First-principles data

With DFT-PBEsol, we obtain for As substituting for Se in Zn4S2SeTe in I-4 (1 in 5) a computed largest energy gap near the Fermi level of 1.268 eV and a computed E_LUMO − E_HOMO of 0.000 eV. With MACE-MPA-0 (machine-learned potential), we obtain for CsAgS3 (cesium silver sulfide) in C2/c (remark: without LO-TO splitting) a highest-frequency Γ mode without LO–TO splitting of 422 1/cm. Calculations on ordered Al0.4Ga0.6P in Imm2 with GFN1-xTB (tight binding) yield an atomic volume of 22.1 Å³/atom. Calculations on Fe substituting for As (8-fold site) in NbAs2 in C2/m (1 in 24) with r2SCAN+rVV10 yield a ΔE_sub of 2.74 eV. In the lab, Ge0.8Si0.2 (diamond, random alloy, Fd-3m) shows a band gap of 0.85 eV (300 K). With hybrid DFT (HSE06), we obtain for Ge4Si in I41/amd a computed largest energy gap near the Fermi level of 0.929 eV and a computed E_LUMO − E_HOMO of 0.929 eV. Calculations on WZnAl2 in I-4m2 with DFT (r2SCAN) yield a unit-cell edge length a of 3.703 Å and a lattice parameter c of 8.455 Å. Calculations on Si substituting for W in WAl5 in P6322 (1 in 8) with DFT (LDA) yield a density of states within about 0.4 eV of the Fermi energy of 0.306 states/eV per atom. With DFT (r2SCAN), we obtain for As_S in Cu2ZnSiS2Se2 in C2 (1 in 8) a unit-cell edge length a of 12.10 Å, a unit-cell edge length b of 5.370 Å, a lattice parameter c of 5.378 Å, a ⟨d⟩ from the doped site to its 4 NNs of 2.333 Å and a change in average atomic volume of 1.039 %. Calculations on a neutral Hg interstitial in Cd2HgZn3S6 in Pm (24-atom cell) with DD-RSH-CAM+SOC yield a computed largest energy gap near the Fermi level of 1.453 eV and a computed E_LUMO − E_HOMO of 1.453 eV. Calculations on Pd substituting for Co in CoNiSi4 in Pmmn (1 in 4) with TPSS yield a density of states within about 0.4 eV of the Fermi energy of 0.176 states/eV per atom. Calculations on an ultrathin sheet of YI3 (yttrium iodide) in R-3 (2 layers) with HSE06+D3 yield an ionization energy of 7.23 eV. With PET-OMat-S (machine-learned potential), we obtain for a (0001) slab of SnTe2 (tin telluride) in P-3m1 (11.3 Å film) a surface formation energy of 0.10 J/m2. Calculations on Pb5CdS6 (lead cadmium sulfide) in P-3m1 with B3LYP yield a computed largest energy gap near the Fermi level of 1.490 eV and a computed E_LUMO − E_HOMO of 1.490 eV. Calculations on neutral V_Si (site 7 of 8) in SnGe5Si8 in Cm (28-atom cell, from the pure elements) with r2SCAN+SOC (remark: doubtful: it includes the strain energy of another functional's geometry) yield a defect formation energy of 2.95 eV. With DFT-PBEsol, we obtain for Si_P (site 1 of 2) in In4P2AsSb in I-4 (1 in 10) a ΔE_sub of 1.39 eV. With HSE12s+SOC, we obtain for a sheet of TiTe2 in P63mc (4 layers) a density of states within about 0.2 eV of the Fermi energy of 0.310 states/eV per atom. Calculations on InGa2Al5N8 in Pmm2 with hybrid DFT (HSE06) yield a computed largest energy gap near the Fermi level of 3.244 eV and a computed E_LUMO − E_HOMO of 3.244 eV. Calculations on the (11-20) surface of CaHSBr in P63mc (4.3 Å film) with hybrid DFT (HSE06) yield a computed lowest direct bandgap of 5.417 eV. With hybrid DFT (HSE06), we obtain for a neutral Zr vacancy in Pb3Zr2TiO9 in Amm2 (30-atom cell, from the pure elements) (remark: doubtful: it includes the strain energy of another functional's geometry) a defect formation energy of 13.86 eV. Calculations on Ti substituting for Zr in ZrCo2Al in Fm-3m (1 in 8) with DFT (LDA) yield a density of states within about 0.4 eV of the Fermi energy of 0.716 states/eV per atom, a near-EF spin polarization of 13.60 %, a total spin magnetic moment of the cell of 5.287 μ_B and a maximum spin magnetic moment on a single atom of 0.367 μ_B. With PBEsol+D3(BJ), we obtain for Cl_I in CsH2I in Pmmn (1 in 8) a computed largest energy gap near the Fermi level of 4.328 eV and a computed E_LUMO − E_HOMO of 4.328 eV. Calculations on a (110) slab of Ni-Ag-Al compound Ni3AgAl4 in P4/mmm (10.2 Å film) with r2SCAN+rVV10 yield a surface formation energy of 1.77 J/m2. With PBEsol+DMFT, we obtain for Co7ReFe8 in Fd-3m (far pair) a highest long-lived on-site d-electron moment in the paramagnetic (PM) phase of 2.398 μ_B and a highest instantaneous on-site magnetic moment of the d electrons of 2.678 μ_B. With r2SCAN+rVV10, we obtain for a (110) slab of Pd-Ni-Au compound Pd2NiAu in P4/mmm (7.9 Å film) a net spin moment of 0.41 μB per atom. When YbCrO3 (Pnma) is measured, the ordered moment is 2.8 μB (for Cr, 4.2 K). Calculations on orthorhombic perovskite YbCrO3 with TPSSh (remark: 4f levels left out; 4f moments left out) yield a computed largest energy gap near the Fermi level of 3.095 eV, a computed E_LUMO − E_HOMO of 3.095 eV and a maximum spin magnetic moment on a single atom of 2.785 μ_B. Calculations on neutral O_i in Rb-Sn-Bi compound RbSnBi in P63mc (24-atom cell) with hybrid DFT (HSE06) yield a computed E_LUMO − E_HOMO of 0.043 eV. With DFT (r2SCAN), we obtain for a (010) slab of Ta-W-Mo compound TaW2Mo in Immm (6.7 Å film) a work function Φ of 4.80 eV. With DFT-PBEsol, we obtain for neutral V_Ca (15-fold site) in Ca-Ga-Al compound Ca2GaAl2 in C2/m (30-atom cell) a density of states within about 0.4 eV of the Fermi energy of 0.510 states/eV per atom. Calculations on Ca2ScBiO6 (calcium scandium bismuth oxide) in P21/c with MS1 yield a computed Eg of 2.77 eV. With OFR2, we obtain for TiWN2 (titanium tungsten nitride) in P3m1 a density of states within about 0.4 eV of the Fermi energy of 0.578 states/eV per atom. With DFT-PBEsol, we obtain for the Ca-Zn-Al compound CaZnAl in Imm2 a frequency of the lowest Γ-point optical mode (negative values denote imaginary frequencies) of 71.77 1/cm. With r2SCAN+SOC, we obtain for neutral V_Sn (site 2 of 2) in Mg-Sn compound MgSn3 in I4/mmm (32-atom cell, Mg-rich) a defect formation energy of 0.12 eV.